Calculated properties

chalcopyrite magnesium silicon nitride was studied in r2SCAN meta-GGA, where its elastic shear modulus equals 107 GPa and its Young's modulus (Y) equals 269 GPa. In experiments on MgSiN2 (Pna21), the shear modulus is 113 GPa (powder) and the Young's modulus is 281 GPa (ceramic).